DFT results

Within optB88-vdW, lithium cyanamide (space group I4/mmm) is found to have an atomic volume of 12 Å^3/atom. Experimentally, it has a volume of 11.78 Å³/atom (diffraction).